Calculated properties

Crystal; Symmetry; System; Theory; Remark; Result; experiment
trigonal Hf2TaSnS8; P3m1, #156; neutral V_S center (site 7 of 8), 48-atom host supercell; r²SCAN+D3(BJ); -; density of states within about 0.4 eV of the Fermi energy 0.276 states/eV per atom; -
monoclinic Pb2CdO2Cl2; C2/m, #12; -; r²SCAN+rVV10; -; "a-axis lattice constant 12.29 Å; b 3.808 Å; unit-cell parameter c 7.676 Å; crystal density 6.984 g/cm³; average nearest-neighbour interatomic distance 2.359 Å; average distance from Cl to its 2 nearest neighbors 2.731 Å"; a = 12.392, b = 3.804, c = 7.658 Å (on the paper's own axes)
monoclinic Ti2TaMo6; C2/m, #12; -; DFT-PBEsol; -; volume per atom 15.6 Å³ per atom; -
Ti3AlC; Pm-3m; Ta substituting for Ti, 1 in 24; r²SCAN+D3(BJ)-ATM+SOC; -; density of states within about 0.4 eV of the Fermi energy 0.649 states/eV per atom; -
monoclinic Sr4SbBr5; C2/m, #12; (010) face, t_film = 9.2 Å; GAM; -; IP 3.68 eV; -
trigonal ordered In0.5Ga0.5Se; P3m1, #156; isolated sheet, 2-layer-thick film; r²SCAN+D3(BJ); -; IP 5.94 eV; -
orthorhombic CoPTe; Pmn21, #31; (100) face, t_film = 9.0 Å; BEEF-vdW; -; WF 5.00 eV; -
hexagonal Au3Ag3Al2; P-62m, #189; (10-10) face, t_film = 6.3 Å; DFT (r2SCAN); doubtful: it includes the strain energy of another functional's geometry; surface energy σ 1.08 J/m²; -